Calculations on anatase TiO2 with HSE06 hybrid DFT yield a calculated smallest direct gap of 3.825 eV. As measured, it has a smallest direct gap of 3.98 eV (anatase, experiment quoted from earlier work).